Task: estimate the HSE06 result for zinc-blende GaAs.
Answer: calculated electronic band gap 1.36 eV
In the lab, it shows a band gap of 1.43 eV (zincblende).

Q: What does r²SCAN give for Sc<sub>2</sub>Au(112) surface [No. 62]?
A: The work function is 3.64 eV.

Q: What does r²SCAN give for YTa<sub>3</sub>O<sub>9</sub> [No. 26]?
A: The ΔE<sub>f</sub> is -3.30 eV/atom.

Q: What does r²SCAN give for Zr<sub>2</sub>Ir<sub>2</sub>Zn(112) surface [No. 71]?
A: The work function is 3.97 eV.

Task: estimate the r²SCAN result for YCu<sub>26</sub> [No. 225].
Answer: ΔE<sub>f</sub> 0.04 eV/atom

Task: estimate the r²SCAN result for Mg<sub>26</sub>CrO<sub>27</sub> [No. 139] (remark: the magnetic order is undecided).
Answer: magnetization M 0.07 μB per atom

Task: estimate the PBEsol result for Ga<sub>27</sub>BiAs<sub>26</sub> [No. 216].
Answer: crystal density 5.41 g/cm3

Task: estimate the r²SCAN result for LiRhIn2 [Fm-3m].
Answer: ΔE<sub>f</sub> -0.50 eV/atom

Task: estimate the r²SCAN result for alpha-GaN.
Answer: average volume per atom 11.4 Å^3/atom
In the lab, it shows a volume of 11.52 Å³/atom (diffraction).

Task: estimate the r²SCAN result for Ca<sub>15</sub>CuS<sub>16</sub> [No. 139].
Answer: maximum local moment m<sub>max</sub> 0.47 Bohr magnetons, net magnetization 0.00 T and energy of the lowest non-ferromagnetic order relative to the ferromagnetic state -2 meV per magnetic atom

Task: estimate the r2SCAN+rVV10 result for SrCo2Ge2 [I4/mmm].
Answer: maximum local moment m<sub>max</sub> 1.31 Bohr magnetons, net magnetization 0.00 T, abs(P(E<sub>F</sub>)) 0.0 % and energy of the lowest non-ferromagnetic order relative to the ferromagnetic state -23 meV per magnetic atom

Q: What does r²SCAN give for Mg<sub>26</sub>NiO<sub>27</sub> [No. 225]?
A: The ΔE<sub>f</sub> is -2.93 eV/atom.

Task: estimate the r²SCAN result for GeSi<sub>31</sub> [No. 217].
Answer: average volume per atom 20.2 Å^3/atom

Task: estimate the r2SCAN+rVV10 result for SrAlGeH [No. 156].
Answer: crystal density 4.08 g/cm3, decomposition energy ΔE<sub>d</sub> (compound minus competing phases) -63 meV per atom and cohesive energy (E<sub>coh</sub>) 3.65 eV/atom

Task: estimate the r²SCAN result for B2 ZrOs.
Answer: crystal density 13.33 g/cm3, cohesive energy (E<sub>coh</sub>) 7.53 eV/atom and DOS at E<sub>F</sub> 0.179 per eV per atom

Task: estimate the r2SCAN+rVV10 result for SrGaSiH [No. 156].
Answer: average volume per atom 18.5 Å^3/atom
Experimentally, SrGaSiH (P3m1) has a volume of 19.00 Å³/atom (diffraction).

Task: estimate the r²SCAN result for cubic ZnS.
Answer: magnetization M 0.00 μB per atom

Task: estimate the r2SCAN+rVV10 result for CaIr2Si2 [I4/mmm].
Answer: magnetization M 0.00 μB per atom

Task: estimate the r2SCAN+rVV10 result for Li<sub>2</sub>RhIn [No. 216].
Answer: magnetization M 0.00 μB per atom

Q: What does r2SCAN+rVV10 give for Y2SbTe [P4/mmm]?
A: The crystal density is 6.08 g/cm3, the decomposition energy ΔE<sub>d</sub> (compound minus competing phases) is 6 meV per atom, the cohesive energy (E<sub>coh</sub>) is 5.02 eV/atom and the DOS at E<sub>F</sub> is 0.35 per eV per atom.

Task: estimate the r²SCAN result for β-Li<sub>3</sub>PO<sub>4</sub> [No. 31].
Answer: average volume per atom 9.6 Å^3/atom
When it is measured, the volume is 9.72 Å³/atom (diffraction).

Q: What does r2SCANh give for Ga15AlN16 [P3m1]?
A: The calculated electronic band gap is 3.26 eV.

Task: estimate the r2SCAN+rVV10 result for the (110) surface of Pa3Al [I4/mmm].
Answer: work function 3.68 eV

Q: What does r2SCAN+rVV10 give for ZrCu<sub>2</sub>Zn(221) surface [No. 225]?
A: The surface energy per unit area is 2.23 J m⁻².

Q: What does evGW0 give for ordered Cd<sub>0.25</sub>Zn<sub>0.75</sub>Se [No. 215]?
A: The calculated electronic band gap is 2.52 eV.
In experiments on Cd0.25Zn0.75Se (alloy, F-43m), the band gap is 2.46 eV (film, 15 K, photoluminescence).

Task: estimate the r2SCAN+rVV10 result for YSiI [P-3m1].
Answer: ΔE<sub>f</sub> -1.17 eV/atom

Task: estimate the r2SCAN+rVV10 result for antiperovskite La3InO [Pm-3m].
Answer: average volume per atom 25.9 Å^3/atom

Q: What does r2SCAN+rVV10 give for Ba<sub>2</sub>AuO<sub>2</sub>I(10-11) surface [No. 166]?
A: The surface energy per unit area is 0.58 J m⁻².

Q: What does r2SCAN+rVV10 give for the (111) surface of LaOs2B2 [Fddd]?
A: The surface energy per unit area is 1.97 J m⁻².

Task: estimate the r2SCAN+rVV10 result for BaGaSiH [No. 156].
Answer: crystal density 4.79 g/cm3, decomposition energy ΔE<sub>d</sub> (compound minus competing phases) -16 meV per atom and cohesive energy (E<sub>coh</sub>) 3.65 eV/atom

Task: estimate the r²SCAN result for LaMg<sub>2</sub>Ge<sub>2</sub> [No. 123].
Answer: magnetization M 0.00 μB per atom

Task: estimate the r2SCAN+rVV10 result for CeRhSi<sub>2</sub> [No. 63].
Answer: crystal density 6.82 g/cm3, decomposition energy ΔE<sub>d</sub> (compound minus competing phases) 14 meV per atom, cohesive energy (E<sub>coh</sub>) 5.92 eV/atom and DOS at E<sub>F</sub> 0.93 per eV per atom